Formula & Space group & Case & Theory & Remark & Result & experiment \\
\hline
ordered Ta$_{0.75}$Nb$_{0.25}$S$_{2}$ & Cm & neutral sulfur monovacancy (V$_\text{S}$) (site 2 of 4), cell size N$_{atoms}$ = 24 & PBE+D3(BJ) & - & average outward breathing displacement of the defect's nearest neighbours 0.177 angstrom; largest host-atom relaxation distance 0.404 angstrom & - \\
Li2HfO3 & C2/m & (100) surface, 14.0 Å film & HSE06@PBE & - & ionization energy 7.16 eV & - \\
MoS$_{4}$Zr & Pmmn & hafnium-on-zirconium substitution (Hf$_\text{Zr}$), site fraction 1/4 & GFN1-xTB (tight binding) & doubtful: it relaxed to a cell whose proportions differ from the given one's by over 8% & density of states within about 0.4 eV of the Fermi energy 0.568 states/eV per atom & - \\
ordered In$_{0.5}$AlGa$_{0.5}$O$_{3}$ & R3 & - & LDA & doubtful: it includes the strain energy of another functional's geometry & formation energy from the elements -2.62 eV atom⁻¹ & - \\
MoN$_{2}$Nb & Pmm2 & carbon-on-nitrogen substitution (C$_\text{N}$) (next to 2 Mo and 4 Nb), x_C = 25% & r²SCAN & - & a-axis length 2.838 angstrom; cell length b 2.935 angstrom; lattice constant c 5.064 angstrom; doped-site bond distance d$_{avg}$, averaged over the 6 nearest neighbours 2.207 angstrom; relative change in volume per atom 0.932 % & - \\
AlIn2P2As & Cm & - & PET-MAD-S 1.6+D3(BJ) (machine-learned potential) & - & formation energy from the elements -0.44 eV atom⁻¹ & - \\
(11$\bar{2}$0) ordered HgS$_{0.6}$Te$_{0.4}$ surface & R3m & thickness t = 4.4 Å & r²SCAN & - & surface energy σ 0.09 J/m^2 & - \\
(11$\bar{2}$0) BrClCuLi surface & P3m1 & thickness t = 7.8 Å & GGA-PBEsol & - & CBM depth below vacuum 2.92 eV & - \\
(11$\bar{2}$0) ordered InAs$_{0.5}$Sb$_{0.5}$ surface & P3m1 & thickness t = 9.1 Å & r²SCAN & doubtful: it includes the strain energy of another functional's geometry & surface energy σ 0.39 J/m^2 & - \\
HO$_{2}$Sc & Cmc2$_{1}$ & nitrogen-on-oxygen substitution (N$_\text{O}$) (3-fold site), x_N = 12.5% & rev-vdW-DF2 & - & net spin magnetization integrated over the cell 1 μ_B; largest local magnetic moment (spin contribution) 0.537 μ_B & - \\
CaCu$_{2}$O$_{2}$ & I4$_{1}$/amd & - & GGA-PBEsol & - & calculated max. energy gap near E$_{F}$ 1.375 eV; calculated energy gap between occupied and unoccupied states 1.375 eV & - \\
CGa$_{4}$ & R$\bar{3}$m & - & GGA-PBE & - & density of states within about 0.4 eV of the Fermi energy 0.296 states/eV per atom & - \\
(010) Ge$_{3}$Si$_{2}$Sn surface & Cm & 6.1-Å-thick slab passivated with hydrogen & GGA-PBE & - & CBM depth below vacuum 2.96 eV & - \\
(100) S$_{2}$SeZn$_{3}$ surface & Imm2 & thickness t = 9.6 Å & HSE06@PBE & - & calculated bandgap energy 3.36 eV & - \\
potassium lutetium sulfide & C2/m & hafnium-on-lutetium substitution (Hf$_\text{Lu}$), 11.1% Hf doping, -1.5% biaxial strain in the (10$\bar{1}$0) plane & GGA-PBEsol & - & a-axis length 6.762 angstrom; cell length b 3.850 angstrom; lattice constant c 7.465 angstrom; doped-site bond distance d$_{avg}$, averaged over the 6 nearest neighbours 2.580 angstrom; relative change in volume per atom -0.992 % & - \\
In3Ga2P3Sb2 & Cm & - & GGA-PBE & - & V/N 27.9 A^3/atom & - \\
(110) V$_{2}$W$_{3}$ surface & C2/m & thickness t = 12.3 Å & GGA-PBEsol & - & E$_{vac}$ − E$_{F}$ 4.51 eV & - \\
(11$\bar{2}$0) CGeSiSn surface & R3m & thickness t = 7.5 Å & GGA-PBEsol & doubtful: it includes the strain energy of another functional's geometry & surface energy σ 1.18 J/m^2 & - \\
cubic aluminium phosphide & - & - & HSE & - & calculated bandgap energy 2.29 eV & band gap = 2.42 eV (298 K) \\
CdHgTe2 & P3m1 & (11-20) surface, 4.6 Å film & PET-OMat-S (machine-learned potential) & - & surface energy σ 0.10 J/m^2 & - \\
CHf$_{2}$N$_{5}$Zr$_{4}$ & C2/m & - & LDA & - & density of states within about 0.4 eV of the Fermi energy 0.297 states/eV per atom & - \\
Nb$_{3}$S$_{7}$SeW & P3m1 & neutral tungsten antisite on the niobium site (W$_\text{Nb}$) (site 3 of 3), cell size N$_{atoms}$ = 36 & PBE+D3(BJ) & - & average outward breathing displacement of the defect's nearest neighbours -0.044 angstrom; largest host-atom relaxation distance 0.045 angstrom & - \\
ordered In$_{0.25}$Ga$_{0.75}$N & P3m1 & silicon-on-gallium substitution (Si$_\text{Ga}$) (site 1 of 3), site fraction 1/12 & r²SCAN & - & calculated max. energy gap near E$_{F}$ 1.083 eV; calculated energy gap between occupied and unoccupied states 0.000 eV & In0.25Ga0.75N (alloy, P63mc): band gap = 2.55 eV (film, 105 nm, 295 K, optical transmission) \\
LaYAl2O6 & R32 & neutral Y-on-La antisite, 40-atom cell & GGA-PBE & - & calculated max. energy gap near E$_{F}$ 4.710 eV; calculated energy gap between occupied and unoccupied states 4.710 eV & - \\
LaPd2Ga3 & P6/mmm & neutral Ga vacancy, 36-atom cell, from the pure elements & GGA-PBEsol & - & ΔE$_{f}$ 1.63 eV & - \\
HfZrCN & R3m & (11-20) surface, 9.8 Å film & GGA-PBE & - & surface energy σ 3.07 J/m^2 & - \\
ordered In$_{0.4}$Ga$_{0.2}$Al$_{0.4}$As & R3m & - & r²SCAN & - & a-axis length 4.132 angstrom; lattice constant c 50.77 angstrom; crystal density 4.830 g/cm³; mean nearest-neighbor separation 2.499 angstrom; minimum atomic pair distance r$_{min}$ 2.446 angstrom & - \\
C$_{3}$NbTa$_{2}$ & C2/m & - & r²SCAN & - & average distance from Nb to its 6 nearest neighbors 2.252 angstrom & - \\
AlBN2 & P-4m2 & neutral Al vacancy, under -1.2% of biaxial strain in the (001) plane, 64-atom cell & r²SCAN & - & net spin magnetization integrated over the cell 1 μ_B; largest local magnetic moment (spin contribution) 0.190 μ_B & - \\
(100) GdFeO3-type barium zirconium trisulfide surface & - & thickness t = 10.8 Å & HSE & - & CBM depth below vacuum 4.51 eV & - \\
AgAlCo & P3m1 & cadmium-on-silver substitution (Cd$_\text{Ag}$), site fraction 1/9 & GGA-PBEsol & - & a-axis length 2.773 angstrom; lattice constant c 6.316 angstrom; doped-site bond distance d$_{avg}$, averaged over the 12 nearest neighbours 2.851 angstrom; relative change in volume per atom 1.337 % & - \\
Be$_{24}$HfMn & C2/m & neutral hafnium antisite on the beryllium site (Hf$_\text{Be}$) (site 6 of 10), 26 atoms per supercell, pure elements as reference & r²SCAN & doubtful: it includes the strain energy of another functional's geometry & ΔE$_{f}$ 0.62 eV & - \\